When Pb5Bi4Sn2Te11Se2 (space group #2) (temperature: 600, bands: hse06, doping: 19) is calculated with Boltzmann transport at a constant relaxation time (r2SCAN's bands fitted to HSE06's, with spin-orbit coupling), the Seebeck coefficient with 10¹⁹ electrons per cm³ at 600 K from the bands alone is -318 μV/K, the conductivity mass with 10¹⁹ electrons per cm³ at 600 K is 0.29 mₑ, the complexity factor with 10¹⁹ electrons per cm³ at 600 K is 4.9, the peak power factor with electrons at 600 K for 10 fs is 29.7 μW/(cm K²), the peak power factor with electrons at 600 K for 10 fs along the best axis is 34.1 μW/(cm K²) and the ratio of the best axis's peak power factor with electrons at 600 K to the worst axis's at that doping is 1.6.
In the lab, YF3 (Pnma) shows a highest zone-centre phonon of 514 cm⁻¹ (295 K, polarized Raman). When orthorhombic YF3 (space group Pnma) is calculated with r2SCAN, the least Grüneisen parameter of a zone-centre line above 50 cm⁻¹ is -0.51, the highest zone-centre line's Grüneisen parameter is 1.27, the highest zone-centre line's slope with pressure is 5.59 cm⁻¹ per GPa, the highest vibration at Γ, without the longitudinal shift is 511 cm⁻¹, the slope with pressure of the highest Raman-active line is 5.59 cm⁻¹ per GPa and the bulk modulus under hydrostatic pressure is 116 GPa.
We ran r2SCAN on BaAc2ZnTe5 (space group #140) and found that its volume is 36 Å³ per atom.
We ran r2SCAN on MgInAlS4 (space group #74) and found that its density is 3.43 g/cm³, its energy above competing phases is 34 meV/atom and its cohesive energy is 3.98 eV/atom.
When a (230)-oriented YMg4Cu surface (space group #65) is calculated with r2SCAN, the work function is 3.7 eV.
When a (001)-oriented Y2Zr3Rh2 surface (space group #15) is calculated with r2SCAN, the surface energy is 1.4 J/m².
When Mo3N4 (space group #176) is calculated with r2SCAN, the magnetic moment is 0.0 μB per atom.
When Sb2Se2S (space group #166) is calculated with r2SCAN+rVV10, the formation energy is -0.3 eV per atom.